Computed values

SevenNet-l3i5 (machine-learned potential) predicts that Ca3SnNb2O9 (space group #164) has a lowest optical phonon at the zone centre (negative if imaginary) of -214.0 cm⁻¹. vdW-DF-cx gives ScNb2VB4 (space group P1) a calculated band gap of 0.00 eV. DFT (PBEsol) gives HFeO2 (space group Cmcm) (remark: not the ground state) a spin polarisation near the Fermi level of -17.51 % and a largest spin moment on one atom of 3.266 μB. In experiments on HFeO2 (goethite, Pnma), the ordered moment is 3.8 μB (for Fe). GFN1-xTB (tight binding) predicts that TlTi5Se8 (space group #12) (at 1 gigapascals) (remark: doubtful: it relaxed to a cell whose proportions differ from the given one's by over 8%) has a volume of 19.7 Å³/atom. Experimentally, TlTi5Se8 (C2/m) at ambient pressure has a volume of 21.22 Å³/atom (diffraction). DFT (PBEsol) gives In2NP (space group #26) (+2% axial strain in the [100] direction) a longest distance from In to its first shell of neighbours of 2.235 Å and a mean transverse strain of -0.592 %. DFT (PBE) predicts that LiAuS (space group #70) has a volume of 19.5 Å³/atom. In the lab, it shows a volume of 18.69 Å³/atom (153 K, diffraction). PBE0@PBE gives a two-dimensional structure of WO2 an ionization energy of 7.10 eV. DFT-LDA predicts that Ga3RuC4 (space group #71) (remark: doubtful: it includes the strain energy of another functional's geometry) has an energy of formation of 0.79 eV/atom. DFT (PBE) gives TaNbO5 (space group #6) (+1.5% uniaxial deformation along [001], cell otherwise fixed) (remark: doubtful) a mean electron mass of 0.59 m_e. SevenNet-l3i5 (machine-learned potential) predicts that SnGeSiN4 (space group #6) (remark: without LO-TO splitting) has a top optical phonon of 937 cm-1. DFT (PBEsol) gives HfZr2N3 (space group #63) an energy of formation of -1.97 eV/atom. DFT-LDA gives a two-dimensional structure of Bi3P4 a mean distance to the nearest neighbour of 2.729 Å, a height between the outermost atoms of 10.17 Å, a lattice constant a of 3.890 Å and a mean distance from the P site to its first shell of neighbours of 2.818 Å. DFT (PBEsol) predicts that Ag9Pd5 (space group P3m1) has a density of 11.26 g/cm³, a mean distance to the nearest neighbour of 2.788 Å, a lattice constant a of 2.805 Å, a lattice constant c of 32.52 Å and a mean distance from the Pd site to its first shell of neighbours of 2.785 Å. MACE-MPA-0 (machine-learned potential) gives Cd2HfSnO6 (space group #146) a shear modulus (Hill average) of 41.70 GPa, a Young's modulus (Hill average) of 113.2 GPa, an elastic constant C11 of 212.9 GPa, an elastic constant C12 of 125.8 GPa, an elastic constant C13 of 85.69 GPa and an elastic constant C33 of 183.6 GPa. DFT (PBE) gives Ru (space group Fm-3m) a bulk modulus of 306 GPa. Experimentally, Ru (P63/mmc) has a bulk modulus of 327.1 GPa. SevenNet-0 (machine-learned potential) gives Hf2Si2PI (space group #99) (+1% axial strain in the [001] direction) (remark: doubtful: it relaxed to a cell whose proportions differ from the given one's by over 8%) a volume of 20.8 Å³/atom. MACE-MPA-0+D3(BJ) (machine-learned potential) gives wurtzite AlN (space group P63mc) (-0.75% uniaxial strain along [11-20]) a volume of 10.4 Å³/atom. Experimentally, unstrained AlN (P63mc) has a volume of 10.43 Å³/atom (diffraction). DFT (PBE) predicts that O3-NaCoO2 (space group R-3m) has a lattice constant a of 2.928 Å, a lattice constant c of 15.60 Å, a density of 4.900 g/cm³, a mean distance to the nearest neighbour of 2.050 Å, a shortest distance from O to its first shell of neighbours of 1.953 Å and a longest distance from O to its first shell of neighbours of 1.953 Å. As measured, it has a = 2.889, c = 15.609 Å (O3 three-layer trigonal, single crystal, hexagonal setting, single-crystal diffraction). DFT (PBEsol) gives ordered PbS0.5Se0.5 (space group #166) a volume of 26.9 Å³/atom. DFT (PBEsol) gives PbZnSeTe (space group Fmmm) (at 2 GPa) a longest distance from Pb to its first shell of neighbours of 2.988 Å and a change in volume of -10.45 %. PET-OMat-S (machine-learned potential) predicts that SnSiO4 (space group Cmmm) has a volume of 10.2 Å³/atom. DFT (PBEsol) predicts that FeCoGeSi (space group P21) has a largest spin moment on one atom of 0.900 μB. PBE+U predicts that Cs2Ag3CrO4 (space group #72) has a lattice constant a of 5.821 Å, a lattice constant b of 11.61 Å and a lattice constant c of 12.87 Å. PET-OMat-S+D3(BJ) (machine-learned potential) gives SnSSe (space group #156) (ordering with P3m1 symmetry, 10% of pairs unlike) a volume of 24.1 Å³/atom.